DFT results

BiHfKO6Ti (F-43m, cubic) was studied in QSGW, where its calculated smallest direct gap equals 2.769 eV.

Sn5Te7 (P-3m1, trigonal) was studied in r2SCAN+rVV10, where its formation energy equals -0.24 eV per atom.

NO2ScTi (Imma, orthorhombic) was studied in hybrid DFT (HSE06), where its calculated smallest direct gap equals 0.923 eV and its median energy of the optical transitions equals 5.998 eV.

Within DFT (r2SCAN), OP3Zr4 (Cmmm, orthorhombic) is found to have a formation energy of -1.65 eV per atom.

Within DFT (PBEsol), MgNiPt2 (P4/mmm, tetragonal) (ferromagnetic (001) planes stacked antiferromagnetically) (remark: doubtful) is found to have a net magnetic moment of 0.19 μB per atom.

Within MACE-MPA-0 (machine-learned potential), Al3As3BSb (Amm2, orthorhombic) is found to have an elastic Debye temperature of 334.6 K.

Within DFT (PBEsol), Ti5In2 (C2/m) is found to have a volume of 17.6 Å³ per atom.

C4H4TlI3N2 (P-1, triclinic) (at 4 GPa) was studied in HSE06+D3(BJ), where its calculated band gap equals 2.31 eV.

Within r2SCAN+rVV10, SeSn (I4/mmm, tetragonal) is found to have a reflectance at 589 nm of 52.75 %, an extinction coefficient at 589 nm of 2.768, a refractive index at 193 nm of 1.239 and an extinction coefficient at 193 nm of 1.387. Experimentally, SeSn (Pnma) has a refractive index of 3.8 (at 589 nm).

C6H6N2O2Te (P-1, triclinic) (at 2 GPa) was studied in DSH, where its calculated band gap equals 3.82 eV.

AlLaSe2 (Cm, monoclinic) was studied in hybrid DFT (HSE06), where its calculated band gap equals 0.68 eV.

C2GeSi (R3m, rhombohedral) was studied in vdW-DF (remark: doubtful: it includes the strain energy of another functional's geometry), where its formation energy equals 0.65 eV per atom.

In3GaNSb3 (Pm) was studied in PET-MAD-S 1.6 (machine-learned potential) (remark: without LO-TO splitting), where its highest zone-center phonon frequency equals 522 cm⁻¹.

Within GW (G0W0@PBE), 1T-HfSe2 (P-3m1) is found to have a calculated smallest direct gap of 2.441 eV. When it is measured, the smallest direct gap is 2.02 eV (1T, reflectivity).

ZrNbVN3 (Imm2) (-0.8% biaxial strain in the (001) plane) was studied in MACE-MPA-0 (machine-learned potential), where its energy relative to the unstrained cell equals 1.584 meV/atom and its mean in-plane stress, positive in tension equals -2.974 GPa.

XeF2 (I4/mmm) (at 4 GPa) was studied in HSE06+D3 (remark: without LO-TO splitting), where its highest zone-center phonon frequency equals 530 cm⁻¹.

KScSe2 (P4/mbm, tetragonal) was studied in GW (G0W0@r2SCAN), where its calculated band gap equals 2.32 eV.

FeSi (P6/mmm, hexagonal) was studied in DFT (PBEsol), where its formation energy equals -0.41 eV per atom. Measurements on FeSi (P213) find a formation enthalpy of -80.3 kJ/mol, or -0.416 eV/atom (298 K).

Within hybrid DFT (HSE06), Pb5Se7 (C2/m, monoclinic) (remark: doubtful: it includes the strain energy of another functional's geometry) is found to have a formation energy of -0.29 eV per atom.

Zr2Nb2FeCo (P4212) was studied in PET-OMat-S (machine-learned potential), where its elastic constant C44 equals 29.82 GPa, its Poisson's ratio (Hill average) equals 0.423, its longitudinal speed of sound in a polycrystal equals 4.644 km/s, its transverse speed of sound in a polycrystal equals 1.693 km/s and its elastic Debye temperature equals 222.6 K.

Within HSE06+D3(BJ), O2W (C2/c, monoclinic) is found to have a calculated band gap of 0.00 eV.

Br6LaNaSr (P3, trigonal) was studied in DFT (LDA) (remark: doubtful: it includes the strain energy of another functional's geometry), where its formation energy equals -2.28 eV per atom.

Within MACE-MPA-0 (machine-learned potential), FeMnPtTi (F-43m, cubic) is found to have a volume of 14.2 Å³ per atom.

Within rev-vdW-DF2, LaO4Ta (Pbca, orthorhombic) (+1.2% equibiaxial strain in (001)) is found to have a mean electron effective mass of 0.59 electron masses.

PtS6Ti2 (C2/m, monoclinic) (at 6 GPa) was studied in HLE17, where its calculated band gap equals 0.17 eV.

AsSeSm (P4/nmm, tetragonal) (-3.6% equibiaxial strain in (001)) was studied in DFT (PBEsol), where its net magnetic moment equals 1.70 μB per atom.

Within DFT (PBEsol), As2CsHMoO9 (P21/c, monoclinic) is found to have a volume of 16.8 Å³ per atom.

Se5Sn2Zn3 (I4/mmm, tetragonal) was studied in DFT (r2SCAN), where its formation energy equals -0.41 eV per atom.

C28H14Cl2N4 (P-1, triclinic) (+1.5% equibiaxial strain in (001)) was studied in rev-vdW-DF2, where its volume equals 11.0 Å³ per atom. Measurements on unstrained C28H14Cl2N4 (P-1) find a volume of 11.19 Å³/atom (274 K, diffraction).

Cd2Pb2S3Te (R3m, rhombohedral) was studied in DFT (r2SCAN), where its volume equals 31.8 Å³ per atom.

In3P2Sb (P31m, trigonal) was studied in DFT (r2SCAN), where its density equals 5.106 g/cm³, its mean distance to the nearest neighbour equals 2.598 Å, its lattice constant a equals 7.472 Å, its lattice constant c equals 7.105 Å and its mean distance from the P site to its 4 nearest neighbours equals 2.588 Å.

ScPb2TaO6 (P4/mbm) (-3% uniaxial strain along [100]) was studied in DFT (PBEsol), where its volume equals 13.1 Å³ per atom.